ordered Zn0.5Hg0.5O [C2/c] by HSE06 => calculated band gap 2.30 eV
HfSnTe4 [C2/m] by rVV10 => calculated band gap 0.00 eV
ScPdCu4 [F-43m] by HSEsol => calculated band gap 0.00 eV
niobium dioxide [R3m] by HSE06+D3(BJ) => calculated band gap 0.00 eV; vs observed: NbO2 (I41/a): band gap = 0.88 eV
ordered ScTe0.5Se0.5 [P63/mmc] by rev-vdW-DF2 => calculated band gap 0.00 eV
ordered Mo0.375W0.625 [C2], keeping the Nb3W5 lattice by LDA => calculated band gap 0.00 eV
laitakarite (Bi4Se3), -3% axial strain in the [1-100] direction by PBE0 => calculated band gap 0.32 eV
TiRhAs [F-43m] by LDA+SOC => calculated band gap 0.74 eV
ZrSnSe2Te2 [C2/m] by HSE06 => calculated band gap 0.00 eV
TiGeSi2O8 [Immm] by WC => calculated band gap 1.61 eV
thortveitite-type In2Ge2O7 [C2/m], +2.4% shear strain between [100] and [010] by HSE06 => calculated band gap 3.88 eV; vs observed: unstrained In2Ge2O7 (C2/m): band gap = 4.43 eV
TaNiIr2 [I-4m2] by r2SCAN => calculated band gap 0.00 eV
hexagonal diamond silicon, +1% axial strain in the [0001] direction by HSE06 => calculated band gap 1.05 eV; vs observed: unstrained Si (4-layer polytype, P63/mmc): band gap = 1.2 eV (optical transmission)
Sc2GeS [R-3m], on the lattice of Sc2SiS by HSE06 => calculated band gap 0.00 eV
CaSnSeO6 [P312] by HISS+SOC => calculated band gap 5.66 eV
MgHg5S3Se3 [P3m1] by CAM-B3LYP => calculated band gap 2.80 eV
Pt4AgTiCu4 [Pmmm], -1.5% biaxial strain in the (100) plane by HSE06 => calculated band gap 0.00 eV
Mg2RuGa3 [R-3m] by HSE12 => calculated band gap 0.00 eV
CuAgZnSiSTe3 [P1], +1.6% biaxial strain in (001), no Poisson relaxation by HSE06 => calculated band gap 1.05 eV
ordered GaSb0.75P0.25 [P-43m], -4.5% axial strain in the [111] direction by PBEsol => calculated band gap 0.00 eV
Cd5ZnSeS3Te2 [Cm], -3% (010) biaxial strain by HSE06 => calculated band gap 1.60 eV
YSc2InN4 [P4/mmm], +1% biaxial strain in the (001) plane by r2SCAN => calculated band gap 0.62 eV
RuMoSi4C6 [P3m1] by HISS => calculated band gap 0.00 eV
B2 PdIn, +0.8% axial strain in the [110] direction by WC => calculated band gap 0.00 eV; vs observed: unstrained PdIn (B2, Pm-3m): band gap = 0 eV (a metal, no gap)
elpasolite cesium sodium yttrium fluoride [Fm-3m] by HSE06 => calculated band gap 9.13 eV
ordered Ga0.25Al0.75N [R3m], at 4 GPa by HSE06 => calculated band gap 4.19 eV; vs observed: Ga0.25Al0.75N (alloy, wurtzite, P63mc): band gap = 5.25 eV (film, 300 K, deep-UV photoluminescence)
RbO3Cl [R3m] by MGGAC => calculated band gap 6.29 eV
Bi4SOSe2Cl4 [Cm] by HSE06+D3(BJ) => calculated band gap 2.05 eV
boron nitride [F-43m] by TASK => calculated band gap 5.43 eV; vs observed: band gap = 6.0 eV (cubic (zincblende), indirect)
germanium telluride [Cmcm] by SG4 => calculated band gap 0.00 eV; vs observed: GeTe (distorted rock salt, R3m): band gap = 0.6 eV
In2AlPAs2 [Cm] by r2SCAN => calculated band gap 0.99 eV
Nb2PtAl3 [Cmmm] by HSE06 => calculated band gap 0.00 eV